Computed values

As measured, CuNbO3 (C2/m) has a smallest direct gap of 2.09 eV (powder, diffuse reflectance). DFT-PBE gives CuNbO3 (R-3) a calculated smallest direct gap of 1.206 eV.
DFT-PBE gives fluorite-type niobium dihydride (remark: without LO-TO splitting) a top optical phonon of 1263 cm⁻¹.
PBE0@PBE predicts that SrBaZr2O6 (P4/mmm) (+1.5% uniaxial strain along [100]) has a calculated band gap of 5.8 eV.
Measurements on NiFe (P4/mmm) find a volume of 11.49 Å³/atom (diffraction). EAM (force field) predicts that L10 NiFe (P4/mmm) (initial space group Cmmm) has a volume of 11 Å³ per atom.
DFT (r2SCAN) gives Si4C3Ge (Amm2) (-1% uniaxial strain along [001]) a lattice constant a of 3.214 Å, a lattice constant b of 6.683 Å, a lattice constant c of 9.345 Å, a density of 3.656 g/cm³, a mean distance to the nearest neighbour of 1.955 Å and a shortest distance from Ge to its first shell of neighbours of 2.212 Å.
AM05 gives a 2D slab of zirconium(IV) selenide an ionization potential of 5.5 eV.
Tersoff (force field) gives GeSi2 (P-3m1) (under uniaxial strain of -1.2% in the [1-100] direction) (remark: without LO-TO splitting) a top optical phonon of 521 cm⁻¹.
RPBE gives MnRhNiPb (F-43m) a volume of 16 Å³ per atom.